Simulation summary

| Crystal | Space group | System | observed | Theory | Result |
|---|---|---|---|---|---|
| cubic Ni6Er3Si2 | Im-3m, #229 | - | - | r2SCAN meta-GGA | elongation of the equilibrium shape 1; flatness of the equilibrium shape 1; mean surface energy of the equilibrium shape 1.80 J/m²; formation energy of a 5 nm particle -0.487 eV per atom; sphericity of the equilibrium shape 0.95 |
| monoclinic Zr5HfN5 | C2/m, #12 | (2 0 1) slab | - | r2SCAN meta-GGA | surface energy 2.01 J/m2 |
| monoclinic In2CdCu2Se5 | Cm, #8 | - | - | HSE06 hybrid DFT | calculated band gap 0.60 eV |
| tetragonal Hf3B2 | P4/mbm, #127 | - | - | r2SCAN meta-GGA | formation energy -0.48 eV/atom |
| chalcopyrite lithium selenogallate | - | - | - | r2SCAN meta-GGA | net magnetic moment 0.00 μB/atom |
| orthorhombic Mn2ErO5 | Pbam, #55 | - | - | r2SCAN meta-GGA | shear modulus 96 GPa; Young's modulus 245 GPa |
| hexagonal NiZr6Te2 | P-62m, #189 | - | - | r2SCAN meta-GGA | net magnetic moment 0.00 μB/atom |
| Gd6FeBi2 | P-62m | - | - | r2SCAN meta-GGA | net magnetic moment 5.12 μB/atom |
| monoclinic Al3ZnSr2 | Cm, #8 | - | - | r2SCAN meta-GGA | density 3.61 g/cm³; energy above competing phases 13 meV/atom; cohesive energy 2.93 eV/atom; states at Fermi level 0.37 per eV per atom |
| triclinic MoZn3Hg8Te12 | P1, #1 | (0 0 1) slab | - | r²SCAN+rVV10 | surface energy 0.31 J/m2 |
| Mg2GeSe4 | Pnma | - | band gap 2.02 eV (orthorhombic, single crystal) | r2SCAN meta-GGA | calculated least direct gap 2.02 eV |
| Ba2Ga3Ge | Pmm2 | - | - | r²SCAN+rVV10 | bulk modulus 47 GPa |
| rhombohedral YRbSe2 | R-3m, #166 | - | - | r²SCAN+rVV10 | density 4.58 g/cm³; cohesive energy 4.69 eV/atom |
| Na3CrF6 | P21/c | - | volume 12.39 Å³/atom (diffraction) | r²SCAN+rVV10 | volume 11.9 Å³/atom |
| tetragonal CdCu2O4 | I4_1/a, #88 | - | - | r²SCAN+U | elongation of the equilibrium shape 1.16; flatness of the equilibrium shape 1; share of the equilibrium shape on its main form of face 32 %; mean surface energy of the equilibrium shape 1.38 J/m²; formation energy of a 5 nm particle -0.731 eV per atom |
| tetragonal Al3Ru4Mo | I4/mmm, #139 | - | - | r2SCAN meta-GGA | net magnetic moment 0.00 μB/atom |
| tetragonal manganese distannide | I4/mcm, #140 | (1 1 0) slab | - | RPBE | adsorption energy of N by RPBE -0.10 eV |
| hexagonal BiBa3N | P6_3/mmc, #194 | neutral V_{N} center | - | r²SCAN+rVV10 | change of the net moment by a vacancy 0.00 μB |
| orthorhombic GdCa2O3 | Immm, #71 | (0 1 0) slab | - | r²SCAN+rVV10 | work function 3.15 eV |
| monoclinic In8Te12S3 | C2/c, #15 | neutral V_{In} center | - | r²SCAN+rVV10 | change of the net moment by a vacancy 0.95 μB |
| orthorhombic MnPaSi2 | Pnma, #62 | - | - | r2SCAN meta-GGA | largest atomic moment 2.62 μB; magnetisation 0.00 T; size of the spin polarisation at Fermi level 0.00 %; lead of parallel spins over the best other order -18 meV per magnetic atom |
| tetragonal InZr2Sc | I4/mmm, #139 | (1 1 2) slab | - | r²SCAN+rVV10 | surface energy 1.63 J/m2 |
| Mn2Si | P63/mmc | - | - | r2SCAN meta-GGA | shear modulus 82 GPa; Young's modulus 209 GPa |
| monoclinic In3Cu | P2_1/m, #11 | - | - | r2SCAN meta-GGA | shear modulus 9 GPa; Young's modulus 25 GPa |
| tetragonal BiPd6Tm | P4/mmm, #123 | - | - | r2SCAN meta-GGA | density 12.45 g/cm³; energy above competing phases -1 meV/atom; states at Fermi level 0.22 per eV per atom |
| tetragonal CaSr23Ba8O32 | P4/mmm, #123 | - | - | PBE0 | net magnetic moment 0.00 μB/atom |
| HfSnS3 | Pnma | (102) surface | - | r²SCAN+rVV10 | surface energy 0.31 J/m2 |
| monoclinic Nb2TiZnO8 | P2, #3 | - | - | r²SCAN+rVV10 | volume 10.9 Å³/atom |
| Ba2YBiO6 | R-3 | - | - | r²SCAN (on a learned potential's structures, which DFT didn't relax again where its forces were small, with any size correction from that potential's own relaxations) | migration barrier for interstitial Cu along the easiest path 1.21 eV |
| monoclinic HgCu2SiTe3S | Cm, #8 | - | - | the study of doping limits (r²SCAN, against HSE06's band edges) | n-type doping limit below the conduction-band bottom 0.36 eV; p-type doping limit above the valence-band top -0.22 eV |
| Ti6O11(OH)2 | C2/m | - | - | HSE06 hybrid DFT | calculated band gap 4.62 eV |
| chalcopyrite zinc tin diphosphide | I-42d, #122 | (1 0 2) slab | - | r2SCAN meta-GGA | surface energy 0.87 J/m2 |